| Compound | Symmetry | System | Method | Remark | ω_max(Γ) [cm⁻¹] | observed |
|---|---|---|---|---|---|---|
| In2GaAlSb4 | P-4m2 | - | PBEsol | without LO-TO splitting | 310 | - |
| CrBr2 | C2/m | under 6 GPa | LDA | not the ground state; doubtful; without LO-TO splitting | 266 | - |
| Al7Pb | P4/mmm | - | BLYP | without LO-TO splitting | 259 | - |
| SnMo6As | Pm-3 | - | PET-OMAD-S (machine-learned potential) | without LO-TO splitting | 259 | - |
| Al3P2As | P3m1 | - | LDA | without LO-TO splitting | 442 | - |
| HgCd2S2Se | Cm | - | LDA | without LO-TO splitting | 295 | - |
| Ni3Pt3Co2 | Pmmm | - | MACE-MPA-0 (machine-learned potential) | without LO-TO splitting | 226 | - |
| AlScYN3 | I4mm | - | PET-OMAD-S (machine-learned potential) | without LO-TO splitting | 751 | - |
| AlAgPCl | R3m | - | vdW-DF-cx | without LO-TO splitting | 398 | - |
| RuCu | P4/mmm | - | revPBE | without LO-TO splitting | 234 | - |
| Sr2TiSnO6 | I4/m | - | LDA | without LO-TO splitting | 808 | - |
| β-quartz GeO2 | - | - | r2SCAN | without LO-TO splitting | 1047 | GeO2 (rutile-type, P42/mnm): highest zone-centre phonon = 873 cm⁻¹ (300 K, micro-Raman spectroscopy) |
| cubic TiSrO3 | Pm-3m | +4.5% biaxial strain in (001), no Poisson relaxation | rigid-ion Morse (force field) | without LO-TO splitting | 629 | unstrained TiSrO3 (cubic perovskite, Pm-3m): highest zone-centre phonon = 546 cm⁻¹ (earlier experimental reports) |
| purple plague (Al2Au) | - | uniaxial strain ∥ [001]: -0.8% | EAM (force field) | without LO-TO splitting | 195 | - |
| SiSn | Fm-3m | under biaxial strain of -0.75% in the (001) plane | GFN1-xTB (tight binding) | without LO-TO splitting | 323 | - |
| HfTlAlBi2 | P-4m2 | - | PBEsol | without LO-TO splitting | 256 | - |
| AlGa2As3 | Imm2 | - | PBE | without LO-TO splitting | 346 | - |
| FeCoPdNi | Pmmm | - | EAM (force field) | without LO-TO splitting | 268 | - |
| Cu4S2SeTe | P3m1 | - | PET-MAD-S 1.6 (machine-learned potential) | without LO-TO splitting | 334 | - |
| Hf2BiNaO6 | R3 | - | PBEsol | without LO-TO splitting | 782 | - |
| SnSi3 | P-4m2 | constrained to the GeSi3 lattice | LDA | without LO-TO splitting | 540 | - |
| ScGaO3 | R3m | - | RPBE | without LO-TO splitting | 658 | - |
| AlNa2BC2 | P-6m2 | - | LDA | doubtful; without LO-TO splitting | 996 | - |
| Zn2STe | P-4m2 | -1.5% biaxial strain in the (110) plane | PET-OMAD-S (machine-learned potential) | without LO-TO splitting | 270 | - |
| In2S3 | R-3m | +1.5% biaxial strain in the (0001) plane, other dimensions held | LDA | without LO-TO splitting | 283 | unstrained In2S3 (beta, I41/amd): highest zone-centre phonon = 368 cm⁻¹ (300 K, Raman) |
| ScInAl2N4 | I-4 | -1% biaxial strain in the (001) plane | PBEsol | without LO-TO splitting | 682 | - |
| In2TeSe | R3m | - | PET-OMAD-S+D3(BJ) (machine-learned potential) | without LO-TO splitting | 214 | - |
| BaSrNb2O6 | P4/mmm | - | SevenNet-0 (machine-learned potential) | without LO-TO splitting | 583 | - |
| β-Si3N4 | P6_3/m | uniaxial strain ∥ [0001]: +1.5% | PBE | without LO-TO splitting | 1014 | unstrained Si3N4 (P63/m): highest zone-centre phonon = 1047 cm⁻¹ (Raman) |
| NbWS4 | - | sheet, +1.5% biaxial strain in its plane | GFN1-xTB (tight binding) | without LO-TO splitting | 397 | - |
| SnCs2Br6 | Fm-3m | - | r2SCAN | without LO-TO splitting | 207 | highest zone-centre phonon = 222 cm⁻¹ (298 K, nu3 (t1u) mode) |
| InGaSe2 | P-3m1 | - | PBE+D3(BJ) | without LO-TO splitting | 264 | - |